CaZr2Ir2 [I4/mmm, #139], +3% biaxial strain in the (001) plane by r2SCAN → lattice constant a 4.645 Å, lattice constant c 10.67 Å, density 8.758 g/cm³, mean distance to the nearest neighbour 2.803 Å, shortest distance from Ca to its first shell of neighbours 3.520 Å, longest distance from Ca to its first shell of neighbours 3.537 Å
NaSr2SbO [P4/mmm] by r2SCAN → lattice constant a 5.092 Å, lattice constant c 4.769 Å, density 4.511 g/cm³, mean distance to the nearest neighbour 2.670 Å
Sc2InAl2N5 [R-3m] by r2SCAN → lattice constant a 3.085 Å, lattice constant c 37.90 Å, density 5.243 g/cm³, mean distance to the nearest neighbour 2.154 Å, shortest distance from Sc to its first shell of neighbours 2.219 Å, longest distance from Sc to its first shell of neighbours 2.219 Å
Ta2V3W [R-3m, #166] by r2SCAN → lattice constant a 5.074 Å, lattice constant c 12.51 Å, density 12.48 g/cm³, mean distance to the nearest neighbour 2.685 Å
pyrochlore Lu2V2O7, at 3 GPa by r2SCAN → lattice constant a 9.855 Å, density 7.826 g/cm³, mean distance to the nearest neighbour 1.979 Å, shortest distance from Lu to its first shell of neighbours 2.134 Å, longest distance from Lu to its first shell of neighbours 2.134 Å, change in volume -1.329 % [experiment: Lu2V2O7 (cubic, Fd-3m) at ambient pressure: a = 9.923 Å]
silver tantalate [R-3c, #167] by HSE06 → lattice constant a 5.531 Å, lattice constant c 13.76 Å, density 9.206 g/cm³, mean distance to the nearest neighbour 2.085 Å [experiment: AgTaO3 (perovskite type): density 9.244 g/cm³ (X-ray cell volume)]
Cu3NbSe3Te [R3m] by r2SCAN → lattice constant a 8.189 Å, lattice constant c 9.767 Å, density 5.692 g/cm³, mean distance to the nearest neighbour 2.464 Å
MoP2 [C2/m], +3% biaxial strain in the (001) plane by r2SCAN → lattice constant a 8.733 Å, lattice constant b 3.265 Å, lattice constant c 7.413 Å, density 5.735 g/cm³, mean distance to the nearest neighbour 2.424 Å, shortest distance from P to its first shell of neighbours 2.236 Å [experiment: MoP2 (C2/m): c = 7.472 Å (X-ray diffraction, on the paper's own axes)]